Calculated properties

Rb<sub>3</sub>AuH<sub>6</sub> [I4/mmm]; r2SCAN shifted to the HSE06 gap; calculated onset above band gap: 1.48 eV; onset of direct absorption at 10 per μm: 3.89 eV; direct absorption at 589 nm: 0.00 per μm; efficiency of an ideal solar cell 0.5 μm thick by direct absorption: 0.2 %
TiTa<sub>5</sub>Sn<sub>2</sub> [P-4m2]; DFT (r2SCAN); field gradient Vzz (Ti): -2.02 ×10²¹ V/m²; field gradient's asymmetry (Ti): 0.00; quadrupole coupling size (Ti): 12.1 MHz; highest NQR line (Ti): 2.59 MHz; field gradient Vzz (Sn): -0.30 ×10²¹ V/m²; field gradient's asymmetry (Sn): 0.97
Cs2ThBr4Cl2 [C2/m, No. 12]; r2SCAN+rVV10; hole mass (along b): 1.1 m_e; hole mass (along c): 1.2 m_e
Pb(OH)<sub>2</sub> [Cm]; hybrid DFT (HSE06); calculated least direct gap: 3.73 eV; calculated band gap with spin-orbit coupling: 3.11 eV; calculated least direct gap with spin-orbit coupling: 3.48 eV
Zr<sub>3</sub>InB [Pm-3m]; DFT (r2SCAN); volume: 20.2 Å³ per atom
Pr<sub>2</sub>Mn<sub>2</sub>O<sub>3</sub>Se<sub>2</sub> [I4/mmm]; DFT (r2SCAN); shear modulus: 44.5 GPa; Young's modulus: 114 GPa; Poisson ratio: 0.28; density: 6.21 g/cm³; hydrostatic bulk modulus: 79.0 GPa; universal anisotropy index: 0.55
GeS [Amm2]; r2SCAN+rVV10; absorption of a small sphere in water (400 to 700 nm): 6.0 μm²/μm³; absorption of a small sphere in water (700 to 1350 nm): 0.89 μm²/μm³
CaNi<sub>2</sub>PaO<sub>6</sub> [P2<sub>1</sub>]; r2SCAN+U; electrons per atom (filled shells, O 2p): 4.9; band centre from the valence band top (filled shells, O 2p): -2.61 eV
Ca<sub>2</sub>Pd<sub>5</sub>Si<sub>3</sub> [Ibam]; DFT (r2SCAN); nearest neighbours (Pd–Si): 2.35 Å; nearest neighbours (Ca–Pd): 3.09 Å
SrPdCu [Imma]; DFT (r2SCAN); mean Bader charge (Sr): 1.26 e; mean Bader charge (Pd): -0.90 e; mean Bader charge (Cu): -0.36 e
RuIn<sub>3</sub> [P4<sub>2</sub>/mnm]; hybrid DFT (HSE06); calculated least direct gap: 1.08 eV; calculated band gap with spin-orbit coupling: 0.56 eV
LaGa<sub>2</sub>Al [Ama2]; DFT (r2SCAN); nearest neighbours (Ga–Al): 2.71 Å; nearest neighbours (La–Ga): 3.19 Å
Sr<sub>5</sub>La<sub>5</sub>CuNi<sub>4</sub>O<sub>20</sub> [P1]; r2SCAN+U; calculated band gap: 0.00 eV
C<sub>30</sub>H<sub>22</sub>F<sub>10</sub>N<sub>2</sub>O<sub>4</sub> [P-1]; r2SCAN+rVV10; distance to the next valence band: 0.00 eV
Pt<sub>3</sub>AlSi<sub>5</sub> [C2/c]; DFT (r2SCAN); energy of formation: -0.58 eV per atom
MgCo<sub>6</sub>Ga<sub>5</sub> [Immm]; DFT (r2SCAN); shear modulus: 96.7 GPa; Young's modulus: 238 GPa; Poisson ratio: 0.23; density: 8.43 g/cm³; hydrostatic bulk modulus: 147 GPa; universal anisotropy index: 0.36
Ca<sub>4</sub>PtZn [C2/c]; DFT (r2SCAN); resistivity times mean free path along worst axis: 31.1 ×10⁻¹⁶ Ω m²
Ba<sub>2</sub>PrRuO<sub>6</sub> [C2/m]; DFT (r2SCAN); mean Bader basin volume (Ba): 23.4 Å³; mean Bader basin volume (Pr): 16.3 Å³; mean Bader basin volume (Ru): 9.7 Å³; mean Bader basin volume (O): 13.8 Å³
wurtzite ZnTe; GW (G0W0@r2SCAN); calculated band gap: 2.63 eV [lab value: ZnTe (P63mc): band gap = 2.3 eV (nanostructure, micro-photoluminescence of single nanowires at room temperature)]
Ta<sub>6</sub>Mo [I4/mmm]; DFT (r2SCAN); calculated band gap: 0.00 eV
BaMgVF<sub>6</sub> [P-31c]; r2SCAN+U; field gradient Vzz (Ba): -8.01 ×10²¹ V/m²; field gradient's asymmetry (Ba): 0.00; quadrupole coupling size (Ba): 45.7 MHz; highest NQR line (Ba): 22.9 MHz; field gradient Vzz (Mg): 0.20 ×10²¹ V/m²; field gradient's asymmetry (Mg): 0.00
Cs<sub>2</sub>PbIBrCl<sub>2</sub> [I4mm]; r2SCAN+rVV10; mean Bader charge (Cs): 0.86 e; mean Bader charge (Pb): 1.23 e; mean Bader charge (I): -0.72 e; mean Bader charge (Br): -0.75 e; mean Bader charge (Cl): -0.74 e
V<sub>3</sub>Fe<sub>2</sub> [P4/mmm]; DFT (r2SCAN); colour CIELAB (L*): 77; colour CIELAB (a*): 3; colour CIELAB (b*): -1; colour CIELAB (C*): 3
NaZnInCl<sub>4</sub> [P2<sub>1</sub>/m]; hybrid DFT (HSE06); calculated least direct gap: 4.66 eV; calculated band gap with spin-orbit coupling: 4.37 eV